When dissociative ionization of gaseous SiCl2(OH)2 by electron impact to give SiCl2(OH) + OH⁺ + 2 e⁻ is calculated with ωB97M-V//ωB97X-D3(BJ) (remark: not checked against measurements), the thermochemical threshold at 0 K is 18.66 eV.
When an O atom (neighbours Ga at 2.05 Å (which has 6 O), In at 2.11 Å (6 O), In at 2.15 Å (3 O), In at 2.25 Å (5 O); 2.14 Å from the defect) at an O vacancy (charge 0; the missing O was bonded to 3 In and 1 Ga; nearest metals In at 1.7 Å, In at 2.2 Å, Ga at 2.2 Å, In at 2.3 Å and Ga at 3.5 Å) in amorphous InGaZnO4 (1 eV broadening, energy scale calibrated to ZnO's measured peak) is calculated with r2SCAN with a full core hole (remark: not checked against measurements; a learned potential made the glass; it may ionize in a larger cell), the oxygen K-edge photoabsorption cross section at peak 1 of 4 is 1.02 Mb, the oxygen K-edge photoabsorption cross section at peak 2 of 4 is 0.54 Mb, the σ_peak (O K-edge XAS, peak 3 of 4) is 0.63 Mb and the O K-edge NEXAFS peak height (absolute cross section, 4th of 4 peaks) is 0.59 Mb.
We ran scalar-relativistic r2SCAN on a pair of neutral Cr and Se atoms in vacuum (lowest-energy spin-unrestricted solution found) and found that its expectation value of S² at a separation of 1.2 Å is 12.01, its expectation value of S² at a separation of 1.3 Å is 2.03, its expectation value of S² at a separation of 1.4 Å is 2.04, its expectation value of S² at a separation of 1.5 Å is 6.05, its expectation value of S² at a separation of 1.6 Å is 6.07 and its expectation value of S² at a separation of 1.8 Å is 6.14.
We ran RPBE ΔSCF on r2SCAN+rVV10 geometries on a C atom (bonded to 3 F and C; C-F 1.34 to 1.35 Å, C-C 1.53 Å) of intact adsorbed hexafluoroacetylacetone (enol) on bare Ir(111) (coverage 0.98 per nm²) (remark: its lab check passed, but had no case like this) and found that its binding energy of the C 1s photoemission line (zero at the Fermi level, calibrated using one measured line) is 290.73 eV.
We ran r2SCAN meta-GGA on Ru_i in amorphous Ni60Nb40 (geometry-optimized from the largest cavities, site average) (remark: a learned potential made the glass) and found that its Bader partial charge of ruthenium at the transition state of the lowest-activation-energy hop is -0.78 e, its atomic volume of Ru from Bader analysis, saddle point of the easiest hop is 17.4 Å³, its Ru magmom at the transition state of the easiest hop is 0.0 Bohr magnetons and its closest-atom distance from Ru at the transition state of the lowest-barrier diffusion hop is 2.38 Å.
When Mo(C6H6)2 adsorbed on Mo(110) with an O precoverage of 4.6 nm⁻² (cell cross-section 1.75 nm^2) is calculated with rev-vdW-DF2, the net atoms-in-molecules (AIM) charge of the adsorbate is -0.55 e, the change in work function due to adsorption is -1.00 eV and the highest harmonic vibrational frequency of the adsorbate is 3100 cm^-1.
We ran DD-PBE0 on HSE06 geometries on Mn on In's site in bixbyite In2O3 [Ia-3] (charge 0, spin 2, on the In site with 6 O at a mean 2.19 Å, about C2 symmetry, nucleus: In with 6 O at 2.13 to 2.25 Å, 3.31 Å from the atom with the most spin, mean of 2 alike) and found that its NQCC of ¹¹⁵In is 107 MHz and its Voronoi spin population of the atom is 0.005 electrons.
We ran r2SCAN meta-GGA on Rh on Sc's site in Al3Sc [Pm-3m] (rich limits set by the pure elements or spontaneous vacancies, ignoring other compounds) (remark: not checked against measurements) and found that its dissolution energy of Rh from bulk Rh (Al-rich) is -1.04 eV and its dissolution energy of Rh from bulk Rh (Sc-rich) is 0.93 eV.
When polar orthorhombic (space group No. 29) Hf0.5Zr0.5O2 with Ge on 3.12% of cation sites and uncompensated V_O on 1.56% of the O sublattice (fully relaxed, one Zr16Hf15GeO63 SQS, uniform shift-across (SA) switching path through Pbcm, O passing through the cation planes) is calculated with HSE06 on r2SCAN+rVV10 geometries (remark: not checked against measurements), the polarization switching barrier is 173.7 meV per formula unit.
When BAs [F-43m] (in tension along [100], other stresses relaxed) is calculated with HSE06 on r2SCAN geometries (remark: on a coarse k-mesh that may miss the band edges), the energy gap Eg at the strain of maximum r2SCAN stress is 0.00 eV.
When hcp Ru [P63/mmc] is calculated with rev-vdW-DF2, the V/N is 13.6 A^3/atom. Experimentally, it has a volume of 13.57 Å³/atom (diffraction).
We ran DFT (PBEsol) on randomly distributed H interstitials in NiAl [Pm-3m, No. 221] (concentration of 6.1 per 100 host sites) and found that its density of states at the Fermi level is 0.35 states/(eV atom).
When an In atom (bonded to 5 O; 3.25 Å from the defect) at an O vacancy (charge 0; the missing O was bonded to 2 In and 2 Zn; nearest metals Zn at 1.7 Å, In at 1.8 Å, In at 2.0 Å, Zn at 2.4 Å and Zn at 3.1 Å) in amorphous In-Ga-Zn oxide (In:Ga:Zn = 5:1:6) is calculated with LAK on r2SCAN geometries (remark: such values missed their lab check, which had only other elements; a learned potential made the glass), the indium-115 quadrupolar coupling C_Q is -152 MHz.
We ran transition-state theory on optB88-vdW//r2SCAN+rVV10 (no better than guessing on published processes) on the initial uptake of MoCl5 after the inhibitor butanal (100 Pa; a full layer wherever it stays) on bare (001)-oriented C54 TiSi2 compared to amorphous SiO2 having 4.1 OH sites per square nanometer (at 10 Pa precursor) (remark: r2SCAN+rVV10 missed its lab check on sticking probabilities; first steps on ideal surfaces, not a film's selectivity; one patch of a glass that a learned potential made; the slab has a lower form; this approach missed its lab check on selectivity) and found that its decades of uptake selectivity, TiSi2(001) over SiO2, at 250 °C is 0.0.
When an O atom (in O3; bonded to 2 O) of reacted O3 (turned into CH3O3 (with CH3 from the slab, on Si)) on trimethylsilylated α-cristobalite SiO2(101) (2.4 OSiMe3/nm², 2.4 OH/nm²) (at a coverage of 0.61/nm²) is calculated with r2SCAN ΔSCF on r2SCAN+rVV10 geometries (remark: not checked against measurements; one of several forms of this termination; other products may be lower), the O 1s BE shift due to initial-state effects (reference: O attached to one O in an isolated O3 molecule) is -0.15 eV.
We ran HSE06 on r2SCAN geometries on an O atom (bonded to 1 In and 2 Ga; 3.90 Å from the defect) at an O vacancy (charge 0; the missing O was bonded to 2 In and 1 Ga; nearest metals In at 1.8 Å, In at 2.3 Å, Ga at 3.0 Å, Ga at 3.1 Å and Ga at 3.3 Å) in amorphous In-Ga oxide (In:Ga = 1:1) (remark: such values missed their lab check; a learned potential made the glass) and found that its oxygen-17 quadrupolar coupling C_Q is -3.83 MHz.
We ran RPBE on r2SCAN geometries on Ta vacancy in amorphous Ta75Si25 (unweighted average over sites) (remark: not checked against measurements; a learned potential made the glass; sites were chosen for an easy hop of the host's atom) and found that its energy barrier for a neighboring Ta atom to hop into the vacancy is 0.46 eV.
We ran r2SCAN meta-GGA on monoclinic (P21/c) ZrO2 with Si on 6.25% of the cation sites (clamped to the polar phase's (111) plane at -2% biaxial strain, in its own lowest orientation, one quasi-random Zr30Si2O64 cell) (remark: not checked against measurements; the monoclinic phase is strongly distorted) and found that its computed Eg (counting any defect levels) is 4.58 eV.
When the band of the Si-Si stretch of SiH3 bonded to Si (mixed with the Si-Si stretch of SiH2 bonded to two Si; motion of the slab's own bonds; one mode per cell) at the reacting site after the step Si2H6(g) → Si2H5* + H* (at an adatom and the nearest rest atom (bare Si and bare Si)) on clean Si(111)-2×2 with adatoms (supercell cross-section 1.5 nm²) is calculated with rev-vdW-DF2 (remark: the product may have lower forms), the harmonic normal-mode frequency is 388 cm^-1.
We ran LC-ωPBE-D3(BJ)/SMD//B3LYP-D4 on the aqueous cleavage of the In-O bond of In(OH)2(H2O)-OSn(OH)3 (a cluster model of an oxide of In, Ga, Zn or Sn, such as IGZO or ITO) by HF2⁻ (3 added explicit waters, c(etchant) = 1 mol/L, via initial addition of the new group to the metal) (remark: this method missed its lab check; includes the metal's uptake of water; the metal may hold too few waters; forms with a further bridge, which can be much lower, were left out) and found that its Gibbs free energy of the reactant complex relative to the separated reactants at 25 °C is -59.7 kJ mol⁻¹, its Gibbs free energy change at 25 °C from the separated reactants to transition state 1 (In-F bond-forming step) is -38.5 kJ mol⁻¹, its relative Gibbs energy of intermediate 1 (bond intact, new group other than H2O on the metal center, 25 °C, separated reactants = 0) is -97.3 kJ mol⁻¹, its Gibbs free energy of TS2 (In–F bond formation) relative to the separated reactants at 25 °C is -65.4 kJ mol⁻¹, its G(INT2) − G(separated reactants) at 25 °C (bond intact, new non-aqua ligand on the metal) is -97.1 kJ mol⁻¹ and its ΔG(separated reactants → product complex) at 25 °C is -70.1 kJ mol⁻¹.
When the reaction Ru(acac)(CO)2* → Ru(CO)2* + acac* on Ru/Si-terminated CsCl-type RuSi(110) (acac: acetylacetonate) is calculated with rev-vdW-DF2 (remark: this method puts whole depositions too far uphill), the reaction energy relative to isolated adsorbed species, without coadsorbate interactions is 0.44 eV.
When the SiBr2CH3/TiSi(210) adsorption system (Si-terminated surface, crystal axes chosen so that b < c < a) is calculated with rev-vdW-DF2 (remark: this method missed its lab check), the formation energy with CH4(g), SiH4(g), HBr(g) and H2(g) as reference species is -3.13 eV.
When substitutional Fe on the Ti site in anatase (TiO2) (charge +2, spin 2, about Cs symmetry, nucleus: O with 1 Fe at 1.78 Å and 2 Ti at 2.03 to 2.06 Å, 1.78 Å from the atom with the most spin) is calculated with r2SCAN on HSE06 geometries (remark: a lower, rearranged state exists), the electric quadrupole interaction constant eQV_zz/h of O-17 is -5.95 MHz and the Voronoi spin population of the atom is 0.100 electrons.
When the reaction O-H* + Hf(OtBu)4 → O-Hf(OtBu)3* + tBuOH (Hf(OtBu)4 = tetrakis(tert-butoxo)hafnium) at a full inhibitor layer of bis(dimethylamino)dimethylsilane (bound by SiMe2(NMe2)2 + H* → SiC4H12N* + C2H7N; 1.7 per nm²) on amorphous HfO2 with 6.7 OH/nm² (10 Pa gas pressure, 1.19 nm² cell) is calculated with transition-state theory on rev-vdW-DF2//r2SCAN+rVV10 (remark: not checked against measurements; a higher saddle may lie on the way; a surface atom is drawn up, over an unknown barrier; an unconfirmed saddle; crowded by its periodic images; one patch of a glass that a learned potential made; with estimated vibrations), the log10 of net reaction events per site per second at 150 °C, disregarding competing reactions is -13.9, the log10 of net reaction events per site per second at 250 °C, disregarding competing reactions is -12.6 and the log10 of net reaction events per site per second at 350 °C, disregarding competing reactions is -11.6.
When the gas-phase reaction Ti(NiPr2)4 → TiH(NiPr2)3 + iPrN=CMe2 is calculated with r2SCAN-D4//PBE0-D3(BJ) (remark: not checked against measurements), the enthalpy of reaction at 298 K is 111.0 kJ mol⁻¹.
When a pair made of H in an interstitial position and the O vacancy in corundum (Al2O3) (charge -3, atom: O with 3 Al at 1.75 to 1.84 Å, 2.9 Å from the defect) is calculated with PBEsol ΔSCF on r2SCAN geometries (remark: such values missed their lab check), the ΔBE(O 1s) vs. defect-free bulk is -2.35 eV.
When perovskite SrTiO3 with 1 In for Ti and 1 Ta for Ti in 8 formula units (lowest arrangement found, stress-free, space group P1, pseudocubic axes a ≤ b ≤ c) is calculated with PBEsol on r2SCAN+rVV10 geometries (remark: not checked against measurements; functionals give different space groups), the a-axis Born effective charge averaged over the O atoms is -3.02 e, the average Z*bb(O) is -3.01 e and the site-averaged BEC of O along c is -2.86 e.
When substitutional Te on the P site in InP (charge state +1, free-carrier scattering neglected, defect concentration 1 × 10²⁰ cm⁻³) is calculated with HSE06 (partly with r2SCAN force constants) + T-matrix and Boltzmann transport (remark: the same calculation in r2SCAN missed its lab check on dopants that give free carriers; the defect's scattering is probably a little low), the lattice contribution to thermal conductivity at room temperature including boundary scattering with Lb = 20 nm is 4.01 W/m·K, the lattice contribution to thermal conductivity at room temperature including boundary scattering with Lb = 100 nm is 8.99 W/m·K and the lattice contribution to thermal conductivity at room temperature including boundary scattering with Lb = 1000 nm is 17.2 W/m·K.
We ran r2SCAN meta-GGA on a Ga atom (with a share of the trapped electrons; neighbours O at 1.85, 1.93 and 1.99 Å; nearest metal Ga at 2.47 Å; 1.46 Å from the defect) at an O vacancy holding one H (charge -1; as H on metal; the missing O was bonded to 4 Ga; nearest metals Ga at 1.2 Å, Ga at 1.5 Å, Ga at 3.2 Å, Ga at 3.4 Å and Ga at 3.4 Å) in a-Ga2O3 (remark: a learned potential made the glass; metals trap two of the electrons, and in HSE06 such forms are almost never as stable as charge +1) and found that its Δns in the atomic sphere relative to the same atom without the defect is 0.08.
We ran rev-vdW-DF2 on CH3C(CH3)N/MoSi2(10-11) (hexagonal phase, Si termination) and found that its net atoms-in-molecules (AIM) charge of the adsorbate is -0.75 e, its work function shift on adsorption at 1 adsorbate per 1.07 nm² is -0.96 eV and its highest harmonic vibrational frequency of the adsorbate is 3028 cm^-1.
We ran PBEsol ΔSCF on HSE06 geometries on an O atom (bonded to 2 Si at 1.60 to 1.70 Å with an angle of 152°; 2.3 Å from the defect's centre; 1.0 Å into the amorphous SiO2 from the Si/SiO2 interface at the channel's upper face) at interstitial H (charge -1; 0.9 Å into the amorphous SiO2 from the Si/SiO2 interface at the channel's upper face) in a stack of HfO2/SiO2 gate stack on Si(001) (remark: atoms' shifts narrowly missed their lab check; one small model of the interface) and found that its O 1s core-level shift (CLS) referenced to the mean binding energy within the a-SiO2 on the channel's upper side in the absence of the defect is -1.58 eV, its initial-state part of the O 1s shift (relative to the mean line inside the amorphous SiO2 on the channel's upper face without the defect) is -0.82 eV and its final-state (screening) part of the O 1s shift (relative to the mean line inside the amorphous SiO2 on the channel's upper face without the defect) is -0.76 eV.
When substitutional Si_(1−x)Bi_x (Fd-3m, x = 3.12%, [Bi] = 1.5×10²¹ cm⁻³) (neutral dopants on a regular lattice, r2SCAN cell of the dopant-free crystal, SOC off) is calculated with r2SCAN meta-GGA (remark: the same calculation in HSE06 missed its lab check), the optical effective mass m*_opt from rigidly filling the undoped host's conduction band with as many electrons is 0.369 m0 and the unscreened Drude plasma frequency of the pure host with equivalent rigid-band electron doping is 2.41 eV.